Calculated properties

Crystal & Space group & Case & Method & Result & expt. \\
\hline
LaLuAl₂O₆ (lanthanum lutetium aluminum oxide) & P3̄m1, #164 & - & HSE & calculated smallest direct gap 5.419 eV; median energy of the optical transitions 11.65 eV & - \\
BaSrPBr & R3m & - & DSH & calculated smallest direct gap 2.631 eV & - \\
BeHgGeSe₄ & I4̄, #82 & - & GGA-PBEsol & calculated smallest direct gap 0.804 eV & - \\
SrCu₆F₈ (strontium copper fluoride) & R3̄, #148 & (0001) in-plane biaxial strain of +2.25% & GGA-PBEsol & calculated smallest direct gap 0.441 eV & - \\
R-phase BiFeO₃ & - & [11̄00], [0001] shear strain component = +4.5% & DFT-LDA & calculated smallest direct gap 1.014 eV & - \\
C₂H₈N₂ & P2₁/c, #14 & at 2 gigapascals & GW (G0W0@HSE06) & calculated smallest direct gap 7.536 eV & - \\
SrSbVO5 & P-1 & -3% biaxial strain in the (100) plane, other dimensions held & HSE & calculated smallest direct gap 3.517 eV; energy relative to the unstrained cell 7.730 meV/atom; mean in-plane stress, positive in tension -2.387 GPa & - \\
Ta₂MoO₈ (tantalum molybdenum oxide) & Cmm2, #35 & - & MS2 & calculated smallest direct gap 1.766 eV & - \\
CsHBr₂ & I4/mcm, #140 & [110], [001] shear strain component = +2.25% & DD-r2SCANH & calculated smallest direct gap 7.340 eV & - \\
Ag₄Cd₂SnGeS₈ & Pm, #6 & - & HSE & calculated smallest direct gap 1.613 eV & - \\
orthorhombic tridymite (SiO₂) & C222₁, #20 & (010) in-plane biaxial strain of +2.4% & TM & calculated smallest direct gap 5.558 eV & unstrained SiO2 (P42/mnm): optical gap 8.75 eV (single crystal, 290 K, optical absorption threshold) \\
CaScAgTe₃ (calcium scandium silver telluride) & Cmcm, #63 & - & GGA-PBEsol & calculated smallest direct gap 0.392 eV & - \\
Li₅HCl₄ & I4/mmm, #139 & ε_[110] = +2%, uniaxial & HSE & calculated smallest direct gap 5.813 eV; energy relative to the unstrained cell 0.728 meV/atom; uniaxial stress, positive in tension 0.776 GPa & - \\
CuPS₃ & P4₂/mnm, #136 & - & HSE & calculated smallest direct gap 2.340 eV & band gap 2.2 eV (298 K, UV-vis diffuse reflectance) \\
C₂₈H₁₀F₈Te₄ & P2₁/c, #14 & - & r2SCAN+D3(BJ) & calculated smallest direct gap 1.478 eV & - \\
CoAsS & Pca2₁, #29 & - & HSEsol & calculated smallest direct gap 2.033 eV & - \\